Calculated properties

## V2HfLi3S6 in C2/m, No. 12
r2SCAN results
net magnetization: 0.00 μB per atom

## Sr2FeMoO6 in P21/c
r2SCAN+U results
net magnetization: 0.40 μB per atom
observed: Sr2FeMoO6 (I4/m): saturation moment per atom = 0.345 μB (polycrystal, 8 K, SQUID magnetometry)

## Ta5Mo4Co in P4/mmm
r2SCAN results
net magnetization: 0.12 μB per atom

## manganese(III) carbonate (Mn2(CO3)3) in P1, No. 1
r2SCAN+U results
net magnetization: 0.29 μB per atom

## SrNbF6 in C2
r2SCAN results
net magnetization: 0.00 μB per atom

## TaYSi in P4/nmm, No. 129
r2SCAN results
net magnetization: 0.22 μB per atom

## Zn6AgMn in P4/mmm, No. 123
r2SCAN results
net magnetization: 0.43 μB per atom

## PdY6Sb2 in P-62m, No. 189
r2SCAN+rVV10 results
net magnetization: 0.49 μB per atom

## Ce2AlGe6 in C2/m
r2SCAN results
net magnetization: 0.00 μB per atom

## EuCa3Br8 in R-3m, No. 166
r2SCAN+rVV10 results
net magnetization: 0.58 μB per atom

## YbCo3 in R-3m
r2SCAN results
net magnetization: 1.21 μB per atom

## Np2LaTl3Se6 in C2/m, No. 12
r2SCAN+rVV10 results
net magnetization: 0.67 μB per atom

## AgPdV3 in I4mm, No. 107
r2SCAN results
net magnetization: 0.00 μB per atom

## TcMn2Sr3O9 in P-3m1, No. 164
r2SCAN+U results
net magnetization: 0.39 μB per atom

## FeNb6As2 in P-62m, No. 189
r2SCAN results
net magnetization: 0.00 μB per atom

## Pt6IrRh in P4/mmm, No. 123
r2SCAN results
net magnetization: 0.00 μB per atom